Simulation summary

According to rSCAN, YInGa2O6 in P-3m1 (remark: doubtful: it includes the strain energy of another functional's geometry) has a ΔH_f of -2.5 eV atom⁻¹.

According to r²SCAN, orthorhombic platinum silicide in Pnma (biaxially strained by -3.6% in the (001) plane) has a maximum first-shell Pt–neighbour separation r_max of 2.942 Å and an ε_⊥ (normal to the (001) plane) of 3.689 %.

According to HSE06, ordered Sc0.5Al0.5N in Pna21 has a theoretical VBM–CBM gap of 3.8 eV.

According to rVV10, Sn4Ge4Te9S3 in P1 (-4.5% uniaxial deformation along [100]) has a maximum first-shell S–neighbour separation r_max of 2.289 Å and an avg. transverse strain ε_T of 1.661 %.

At the PBE+D3(BJ) level, ZrPtS4 in P2/m (-4.5% uniaxial strain along [010]) shows a theoretical lowest direct bandgap of 0.679 eV.

According to B3LYP, rock-salt YN in Fm-3m (+0.8% uniaxial strain along [110]) has a theoretical VBM–CBM gap of 1.6 eV. Measurements on unstrained YN (Fm-3m) find a band gap of 1.5 eV.

According to Stillinger-Weber (force field), a free-standing 2D crystal of WSeTe (uniaxial ε = +2.25% along the shortest lattice translation) (remark: without LO-TO splitting) has a highest phonon wavenumber at q = 0 (without LO–TO splitting) of 343 1/cm.

At the r²SCAN level, Ag2TaSbO6 in R-3 (remark: doubtful) shows an electron effective mass of 0.46 m_e.

At the LDA level, Ti3VSi2Ge2 in Pmmm shows an average volume per atom of 14 Å³ per atom.

According to PET-MAD-S 1.6+D3(BJ) (machine-learned potential), Hg2STe in P3m1 (on the lattice of Cd2STe) has a G_H of 12.91 GPa, a Hill-averaged Young's modulus of 35.80 GPa, an elastic stiffness c11 of 69.36 GPa, an elastic stiffness c12 of 45.12 GPa, an elastic stiffness c13 of 39.51 GPa and an elastic stiffness c33 of 86.99 GPa.

According to r²SCAN, perovskite KMgF3 in Pm-3m has a static ε_r of 6. Experimentally, it has a static permittivity of 5.98.

At the PBEsol level, TiWNi2 in P4/mmm shows a net magnetic moment μ of 0.0 Bohr magnetons per atom.

At the r²SCAN level, hcp hafnium shows an electronic DOS in a window of about ±0.2 eV centered on the Fermi energy of 0.658 states/eV per atom, a mean magnitude of the group velocity on the Fermi surface of 4.652 10⁵ m/s, a G_H of 64.09 GPa, a Hill-averaged Young's modulus of 161.8 GPa, an elastic stiffness c11 of 197.0 GPa and an elastic stiffness c12 of 74.43 GPa. Measurements on Hf (P63/mmc) find a shear modulus of 55.8 GPa (polycrystal average from elastic constants), a Young's modulus of 137 GPa (A3), a C11 of 181 GPa (experimental value quoted from Landolt-Börnstein) and a C12 of 77 GPa (hexagonal, single crystal, 298 K).

At the r2SCAN+rVV10 level, a free-standing 2D crystal of ordered GeS0.5Se0.5 shows a valence band maximum below the vacuum level of 4.4 eV.

According to PBEsol, manganese aluminate spinel in Fd-3m (remark: not the ground state) has an average volume per atom of 10 Å³ per atom.

At the PBEsol level, YSc2As3 in P4/mmm (remark: doubtful: it includes the strain energy of another functional's geometry) shows a ΔH_f of -1.4 eV atom⁻¹.

According to PBEsol, RuCoNiSi6 in P3m1 (+2% uniaxial deformation along [1-100]) has an electronic DOS in a window of about ±0.2 eV centered on the Fermi energy of 0.347 states/eV per atom, a total energy per atom referenced to zero strain of 2.338 meV per atom and a σ (uniaxial, tension positive) of 2.747 GPa.

At the PET-OMAD-S (machine-learned potential) level, Sr2CdGaBi4 in I-4m2 shows a G_H of 14.74 GPa, a Hill-averaged Young's modulus of 38.85 GPa, an elastic stiffness c11 of 56.79 GPa, an elastic stiffness c12 of 39.94 GPa, an elastic stiffness c13 of 27.43 GPa and an elastic stiffness c33 of 36.11 GPa.

According to PBE, NiAs-type TiAs in P63/mmc has an electronic DOS in a window of about ±0.2 eV centered on the Fermi energy of 0.849 states/eV per atom and a mean magnitude of the group velocity on the Fermi surface of 2.604 10⁵ m/s.

At the PBEsol level, Cu4BiAs3S4 in Pm (biaxially strained by -0.8% in the (001) plane) shows a maximum first-shell As–neighbour separation r_max of 2.530 Å and an ε_⊥ (normal to the (001) plane) of 0.772 %.

According to MACE-MPA-0 (machine-learned potential), fluorite-type titanium hydride (remark: doubtful: the cell is unstable against strain in DFT) has a bulk modulus of 162 GPa. Experimentally, TiH2 (phase not stated) has a bulk modulus of 142 GPa.

According to SevenNet-0 (machine-learned potential), KLaRu2O6 in P4/mmm (+1.2% uniaxial deformation along [001]) has a total energy per atom referenced to zero strain of 0.952 meV per atom and a σ (uniaxial, tension positive) of 2.008 GPa.

At the r²SCAN level, LaRhGe3 in I4mm (biaxially strained by +1.5% in the (110) plane) shows a theoretical VBM–CBM gap of 0.0 eV. In experiments on unstrained LaRhGe3 (I4mm), the band gap is 0 eV (a metal, no gap).

At the SevenNet-0+D3(BJ) (machine-learned potential) level, Bi3AsO7 in P-1 shows a G_H of 39.75 GPa, a Hill-averaged Young's modulus of 104.4 GPa, a ν_H of 0.314, a polycrystalline longitudinal elastic wave velocity v_l of 4.104 km s⁻¹, a v_t (polycrystal) of 2.138 km s⁻¹ and a Debye characteristic temperature from elastic data of 294.6 K.

At the PBE level, Sb2TaMoO8 in I-4 shows a crystallographic density D_x of 6.817 g/cm³, an average nearest-neighbor distance of 1.960 Å, a unit-cell edge length a of 5.280 Å, a unit-cell edge length c of 11.33 Å and an average Mo-site bond length (4 nearest neighbors) of 1.856 Å.

At the PBE level, HfNbTi2O8 in Cmm2 (+2% uniaxial strain along [100]) shows a net magnetic moment μ of 0.1 Bohr magnetons per atom.

At the PBE level, PtPdSi2 in Cc shows an electronic DOS in a window of about ±0.4 eV centered on the Fermi energy of 0.262 states/eV per atom.

According to PBE+D3(BJ), phosphorus in Cmce (biaxially strained by +1% in the (010) plane) has an electronic DOS in a window of about ±0.2 eV centered on the Fermi energy of 0.041 states/eV per atom, a total energy per atom referenced to zero strain of 1.661 meV per atom and an avg. in-plane stress (+ = tension) of 1.586 GPa.

According to PBE, Ho3CoSi2 in Pnma has a ΔH_f of -0.7 eV atom⁻¹.

At the rVV10 level, VMoTe4 in P2/m (remark: doubtful) shows an electronic DOS in a window of about ±0.2 eV centered on the Fermi energy of 0.653 states/eV per atom.

According to WC, CsCu3S2 in P-3m1 has an electron effective mass of 0.47 m_e.

At the PET-OMat-S (machine-learned potential) level, TiMoH in Amm2 shows an average volume per atom of 12 Å³ per atom.